ZnTeO4, 2D form, with the lattice vectors of ZnWO4 by DFT (PBEsol) → calculated lowest direct bandgap 2.272 eV
SnSSe (space group P3m1, trigonal) by PBE0 → calculated lowest direct bandgap 2.245 eV
ordered Sn0.1Si0.4Ge0.5 (space group I-4, tetragonal), uniaxial strain ∥ [100]: +1% by HSE06@PBE → calculated lowest direct bandgap 1.764 eV
TlGeBrI2 (space group Cm) by LDA (VWN) → calculated lowest direct bandgap 0.897 eV
La2GeSiO7 (space group Cm), on the lattice of In2GeSiO7 by DFT (PBEsol) → calculated lowest direct bandgap 4.318 eV
BaFBr (space group P4/nmm, tetragonal), with the lattice vectors of SrFBr by HSE06@PBE → calculated lowest direct bandgap 5.470 eV
ordered Ga0.75Al0.25N (space group P3m1, trigonal) by DFT (PBEsol) → calculated lowest direct bandgap 2.283 eV; vs observed: Ga0.75Al0.25N (alloy, P63mc): band gap = 3.95 eV (film, 106 nm, 300 K, spectroscopic ellipsometry)
InGa2P3 (space group R3, rhombohedral) by r²SCANh → calculated lowest direct bandgap 1.934 eV
wurtzite boron nitride, at 4 gigapascals by B3LYP → calculated lowest direct bandgap 10.45 eV; vs observed: BN (hexagonal (h-BN), P63/mmc): smallest direct gap = 6.4 eV (film, 300 K, photocurrent spectroscopy)
lithium metathioborate (space group R3m, rhombohedral) by PBE0@PBE → calculated lowest direct bandgap 2.858 eV
Ga2Al2PAs3 (space group Cm, monoclinic), ε = +2% along [100], all other strain components zero by DFT (r2SCAN) → calculated lowest direct bandgap 1.415 eV
BaCaMg4As4 (space group P2/m), -2.4% biaxial strain in the (001) plane by HSE06@PBE → calculated lowest direct bandgap 1.845 eV
In2GaAlSb4 (space group Cm, monoclinic) by DFT (r2SCAN) → calculated lowest direct bandgap 0.356 eV
Na2SbNO6 (space group R32, rhombohedral) by DFT (PBEsol) → calculated lowest direct bandgap 2.010 eV
SiGe (space group Imm2), +0.5% biaxial strain in the (010) plane by DFT (PBEsol) → calculated lowest direct bandgap 0.323 eV
ordered In0.5Al0.5P (space group P-4m2, tetragonal), biaxially strained by -0.5% in the (001) plane by GW (G0W0@PBE) → calculated lowest direct bandgap 2.439 eV; vs observed: In0.5Al0.5P (alloy, F-43m): smallest direct gap = 2.69 eV (film, 5 K)